DFT results

orthorhombic Ni₃LaB [Imma] by PBE => magnetic moment per atom 0.00 μB per atom
tetragonal AgScOS [I4̄m2] by r²SCAN (remark: doubtful: it includes the strain energy of another functional's geometry) => formation energy from the elements -1.60 eV/atom
trigonal W₄S₃Se₃Te₂ [P3m1] by rev-vdW-DF2 => mean atomic volume 20.7 Å3/atom
Ge3Si3N8 [Imm2], -2% biaxial strain in the (001) plane by PBEsol => mean atomic volume 9.0 Å3/atom
rhombohedral LiOH (anhydrous lithium hydroxide) [R3m], -4.5% axial strain in the [0001] direction by PBEsol => static dielectric constant 8.3
orthorhombic Ru₂Br₃I₃ [Amm2], (100)-plane biaxial strain: +2.4% by PBE+D3(BJ) => electronic density of states near the Fermi level (within about 0.2 eV) 0.775 states/eV per atom, E_strained − E_unstrained 2.876 meV per atom, average of the two in-plane principal stresses (tension taken as positive) 0.650 GPa
BaMgC2O6 [R-3m] by PBE+D3 => m_e* 0.98 mₑ
ScGaN2 [C2/m], +3% biaxial strain in the (001) plane by PBE => E_strained − E_unstrained 18.14 meV per atom, average of the two in-plane principal stresses (tension taken as positive) 8.661 GPa
In2GaAlSbAs3 [Cm], -4.5% uniaxial strain along [100] by PBEsol => mean atomic volume 26.3 Å3/atom
AlAuSe₂, 2D form, strained +3% along both in-plane axes by rSCAN => computed energy gap 0.95 eV
tetragonal perovskite lead titanium oxide by PW91 => formation energy from the elements -2.36 eV/atom [expt.: formation enthalpy -1191 kJ/mol (single crystal, 298 K, Knudsen effusion mass spectrometry with DSC heat capacities)]
orthorhombic Cd₃SeTe₂ [Imm2], +2.25% biaxial (001) strain at constant perpendicular cell length by PET-OMat-S+D3(BJ) (machine-learned potential) => E_strained − E_unstrained 8.979 meV per atom, average of the two in-plane principal stresses (tension taken as positive) 1.850 GPa